Task: estimate the r²SCAN+D3(BJ)+SOC result for YZrN2 in R-3m.
Answer: electronic DOS in a window of about ±0.2 eV centered on the Fermi energy 0.230 states/eV per atom and average electron speed at the Fermi level 8.467 10⁵ m/s

Q: What does r²SCAN+rVV10 give for YNi3Cu2 in P6/mmm?
A: The electronic DOS in a window of about ±0.2 eV centered on the Fermi energy is 0.647 states/eV per atom.

Q: What does WC give for InZrAg in P63/mmc?
A: The electronic DOS in a window of about ±0.2 eV centered on the Fermi energy is 0.774 states/eV per atom.

Q: What does HSE06 give for Ta4WTi in P4/mmm?
A: The electronic DOS in a window of about ±0.2 eV centered on the Fermi energy is 1.126 states/eV per atom.

Task: estimate the r2SCAN result for WPtAl2 in P4/mmm.
Answer: electronic DOS in a window of about ±0.2 eV centered on the Fermi energy 0.432 states/eV per atom, average electron speed at the Fermi level 7.028 10⁵ m/s, direction-averaged ωp 6.601 eV, Drude ħω_p (ab-plane component) 6.267 eV, Drude ħω_p (c-axis component) 7.223 eV and ρ × λ (directional average) 9.011 10⁻¹⁶ Ω m²

Q: What does rSCAN give for YRu2Ga2C in P4/mmm (on the lattice of YFe2Ga2C)?
A: The electronic DOS in a window of about ±0.2 eV centered on the Fermi energy is 0.460 states/eV per atom.

Q: What does r²SCAN+SOC give for NiCo in Pm-3m?
A: The electronic DOS in a window of about ±0.2 eV centered on the Fermi energy is 1.112 states/eV per atom, the maximum spin magnetic moment on a single atom is 1.989 μB and the maximum absolute m_orb over all atomic sites is 0.083 μB.
In the lab, NiCo (alloy, Fm-3m) shows an ordered moment of 1.8 μB (for Co, neutron diffuse scattering).

Task: estimate the PBEsol result for Zr3Cu2 in I4/mmm.
Answer: electronic DOS in a window of about ±0.2 eV centered on the Fermi energy 0.746 states/eV per atom, shear modulus (VRH average) 47.99 GPa, Young's modulus (Voigt–Reuss–Hill average) 126.7 GPa, C11 167.7 GPa, C12 77.14 GPa and C13 102.3 GPa

Task: estimate the r²SCAN+SOC result for Nb3Si5As in C2 (on the lattice of Nb3Ge5As).
Answer: electronic DOS in a window of about ±0.2 eV centered on the Fermi energy 0.294 states/eV per atom

Task: estimate the WC result for SrCa2Tl2As4 in C2/m (on the lattice of SrCa2In2As4).
Answer: electronic DOS in a window of about ±0.2 eV centered on the Fermi energy 0.070 states/eV per atom

Task: estimate the WC result for TiPd7 in I4/mmm (+2.4% biaxial strain in the (100) plane).
Answer: electronic DOS in a window of about ±0.2 eV centered on the Fermi energy 0.780 states/eV per atom

Q: What does HISS give for CoNiCuSn2 in P3m1 (-1% biaxial strain in the (11-20) plane)?
A: The electronic DOS in a window of about ±0.2 eV centered on the Fermi energy is 0.341 states/eV per atom, the energy difference ΔE with respect to the unstrained lattice is 2.393 meV atom⁻¹ and the average in-plane stress (tensile positive) is -2.586 GPa.